Calculated properties

compound  space group  case  observed  method  remark  result
HfO6Sr2Ti  #38  -4.5% uniaxial strain along [010]  -  GGA-PBEsol  -  maximum distance from Sr to its first-shell neighbors 3.148 angstrom; average lateral strain 1.261 %
In2S3  R-3m  -0.75% biaxial strain in the (0001) plane  unstrained In2S3 (I41/amd): band gap 2.1 eV  HSE06@PBE  -  calculated VBM–CBM gap 1.28 eV
HfGeSi2O8  P3m1  -  -  r²SCAN  -  formation energy from the elements -2.81 eV/atom
t-O2Zr  -  at 1.5 GPa  O2Zr (P42/nmc) at ambient pressure: volume 11.13 Å³/atom (diffraction)  LDA  -  average volume per atom 10.7 Å³ per atom
ordered Al0.5Ga0.5N  #156  -3% biaxial strain in the (11-20) plane  -  r²SCAN  -  lattice constant a 3.091 angstrom; c 4.940 angstrom; ρ_calc 4.943 g/cm3; average nearest-neighbor distance 1.876 angstrom; shortest bond length from Ga to its first coordination sphere 1.905 angstrom; maximum distance from Ga to its first-shell neighbors 1.928 angstrom
AsNbS4  #8  -  -  r2SCAN+D3(BJ)  -  near-Fermi-level density of states (DOS, window half-width ≈ 0.2 eV) 0.083 states/eV per atom
rhombohedral Bi2Se3  R-3m  -  band gap 0.3 eV (298 K)  LAK  -  calculated minimum direct band gap 0.717 eV
Pd2PtRuSi8  #25  -  -  PET-OMat-S (machine-learned potential)  -  formation energy from the elements -0.32 eV/atom
C54 NbSi2  -  -  NbSi2 (P6222): volume 14.60 Å³/atom (diffraction)  PET-MAD-S 1.6 (machine-learned potential)  -  average volume per atom 14.5 Å³ per atom
AlCu2O4Sc  #164  -  -  vdW-DF-C09  -  CBM effective mass 0.57 m_0
Cd4Mn2Se3Te3  #6  -  -  GGA-PBE  -  shortest bond length from Te to its first coordination sphere 2.718 angstrom; maximum distance from Te to its first-shell neighbors 2.837 angstrom
Ge3Ni2Pt2Si  #6  -  -  PET-OMat-S (machine-learned potential)  -  formation energy from the elements -0.43 eV/atom
kesterite Ag2Se4SiZn  -  +2% uniaxial strain along [100]  -  GGA-PBE  -  c 10.93 angstrom; ρ_calc 5.197 g/cm3; average nearest-neighbor distance 2.433 angstrom; shortest bond length from Ag to its first coordination sphere 2.655 angstrom; maximum distance from Ag to its first-shell neighbors 2.709 angstrom; average lateral strain -0.804 %
α-Sn  #227  +0.75% biaxial strain in the (001) plane  -  GFN1-xTB (tight binding)  -  softest optical mode frequency at q = 0 (negative if unstable) 210.9 1/cm
MoS4Ti  #187  -0.5% uniaxial strain along [1-100]  -  rev-vdW-DF2  doubtful  near-Fermi-level density of states (DOS, window half-width ≈ 0.2 eV) 0.184 states/eV per atom
AlB4Cr3  #47  -  -  LDA  -  near-Fermi-level density of states (DOS, window half-width ≈ 0.2 eV) 0.484 states/eV per atom
CGd3Zn  #221  -  -  SevenNet-0 (machine-learned potential)  without LO-TO splitting  highest phonon wavenumber at q = 0 (without LO–TO splitting) 389 1/cm
ScSbTe2Se  -  sheet  -  r²SCAN  -  average nearest-neighbor distance 2.857 angstrom; height difference Δz between the highest and lowest atoms 6.876 angstrom; lattice constant a 4.151 angstrom; average distance from the Sc site to its 6 nearest neighbors 2.864 angstrom
MnNaO2  #2  -  MnNaO2 (C2/m): volume 10.70 Å³/atom (diffraction)  PET-OMat-S (machine-learned potential)  -  average volume per atom 11.3 Å³ per atom
Heusler Co2FeSi  -  +1% biaxial strain in the (001) plane  unstrained Co2FeSi (full Heusler, Fm-3m): saturation moment per atom 1.48 μB  WC  -  net spin moment 1.30 μB per atom
Cd2Hg2S3Se  #25  -  -  PET-MAD-S 1.6+D3(BJ) (machine-learned potential)  -  average volume per atom 26.2 Å³ per atom
ordered Hf0.5Zr0.5O2  #115  -2% biaxial strain in the (001) plane  -  HSE06@PBE  -  calculated VBM–CBM gap 6.33 eV
cubic perovskite KZnF3  Pm-3m  -2.4% uniaxial strain along [001]  -  GW (G0W0 from PBE)  doubtful: the step to a band edge, which was taken from another method's bands, may not hold here  calculated VBM–CBM gap 7.04 eV
AgGeZr  #139  -0.5% uniaxial strain along [110]  -  GGA-PBEsol  -  average volume per atom 17.8 Å³ per atom